Simulation summary

DFT-r2SCAN predicts that Ti₂MoFe₆ in P3̄m1 has a cell volume per atom of 13 Å³ per atom.
r2SCAN+rVV10 predicts that GaAlTeSe₂ in Cc has a volumetric mass density of 4.76 g/cm3, a decomposition energy ΔE_d (compound minus competing phases) of 54 meV/atom and an atomisation energy per atom of 3.62 eV/atom.
r2SCAN+rVV10 predicts that AuCAs in P3̄ has an enthalpy of formation of 0.1 eV/atom.
DFT-r2SCAN predicts that Au₂IrO₃ in Pm has a maximum magnetic moment on an individual atom of 0.41 μB, a saturation magnetisation μ_0M_s of 0.01 T and a Fermi-level spin polarization magnitude of 4 %.
DFT-r2SCAN gives SrLaAlTcO₆ in P2/m a cell volume per atom of 12 Å³ per atom.
AMSET (on r2SCAN's bands) gives ordered GaSe₀.₅S₀.₅ in R3m (light: 405, lifetime: 1, gap: HSE06, bands: semilocal) a μ_e in the photovoltaic cell of 130.1 cm2/V·s and a hole mobility μ_p in the solar cell of 74.0 cm2/V·s.
r2SCAN+rVV10 gives Ga₂Ge₃Bi₅ in Pm a cell volume per atom of 29 Å³ per atom.
DFT-r2SCAN gives MgSi5 in P31m an enthalpy of formation of 0.0 eV/atom.
DFT-r2SCAN gives Mn₄IrPd₃ in P4mm a compression modulus of 143 GPa.
DFT-r2SCAN predicts that VGe in P2₁3 has an enthalpy of formation of -0.3 eV/atom.
DFT-r2SCAN predicts that WC (tungsten monocarbide) in I4₁md has a net magnetization of 0.0 μ_B/atom.
r2SCAN+DMFT at 600 K with a fixed double counting, paramagnetic predicts that K₂Cu₄NiCoS₅ in I4̄m2 (double counting: fixed, bands: r2scan, kelvin: 600) has an E_g (DMFT, paramagnetic) of 0.0 eV, a largest persistent on-site moment along one axis in the paramagnetic DMFT solution of 1.09 μB and a largest unscreened (instantaneous) local moment along one axis within DMFT of 1.70 μB.
PBEsol+DMFT at 600 K with no U on the anions gives MnAlB₃O₇ in Cmme (double counting: following, bands: pbesol, kelvin: 600) a relative DMFT spectral weight of the magnetic ions at the poorer gap edge (taken as 0 for no gap or a gap set by a wide band) of 0.00 %.
r2SCAN+DMFT at 600 K with a fixed double counting predicts that Sc₈Fe₃Ru₄ in Pm3̄m (double counting: fixed, bands: r2scan, kelvin: 600) has a relative DMFT spectral weight of the magnetic ions at the poorer gap edge (taken as 0 for no gap or a gap set by a wide band) of 0.00 %.
r2SCAN+DMFT at 600 K gives Ba₇Mo₄Tc₄O₂₄ in P4̄3m (double counting: following, bands: r2scan, kelvin: 600) a relative DMFT spectral weight of the magnetic ions at the poorer gap edge (taken as 0 for no gap or a gap set by a wide band) of 0.00 %.
PBEsol+DMFT at 600 K with a fixed double counting, paramagnetic gives LiCo₃C in Pm3̄m (double counting: fixed, bands: pbesol, kelvin: 600) an E_g (DMFT, paramagnetic) of 0.0 eV, a DMFT mass enhancement of 2.65, a γ per formula unit (DMFT) of 72.9 mJ/(mol K²), a largest persistent on-site moment along one axis in the paramagnetic DMFT solution of 0.66 μB and a largest unscreened (instantaneous) local moment along one axis within DMFT of 1.53 μB.
r2SCAN+U predicts that BaSrFeWO₆ in Cm has a net magnetization of 0.0 μ_B/atom.
DFT-r2SCAN predicts that Ti3Fe2Rh3Sn3 in Imm2 has a G of 62 GPa and a tensile modulus of 164 GPa.
r2SCAN+rVV10 gives Ca3LaAs3 in R3c a cell volume per atom of 26 Å³ per atom.
DFT-r2SCAN predicts that C40 VSi2 in P6222 has a cell volume per atom of 12 Å³ per atom. Experimentally, it has a volume of 12.82 Å³/atom (diffraction).
DFT-r2SCAN predicts that the (111) surface of YThCrCoSi4 in Pmmn has a surface formation energy of 1.6 J/m².
r2SCAN+rVV10 gives Cu₄AuPO₄ in P1̄ an enthalpy of formation of -1.0 eV/atom.
DFT-r2SCAN gives CaMgGe2O6 in C2/c a volumetric mass density of 4.28 g/cm3, a decomposition energy ΔE_d (compound minus competing phases) of -18 meV/atom and an atomisation energy per atom of 5.32 eV/atom.
DFT-r2SCAN predicts that Rb₂BaTe₂O₈ in R3̄m has a volumetric mass density of 4.72 g/cm3, a decomposition energy ΔE_d (compound minus competing phases) of 30 meV/atom and an atomisation energy per atom of 4.06 eV/atom.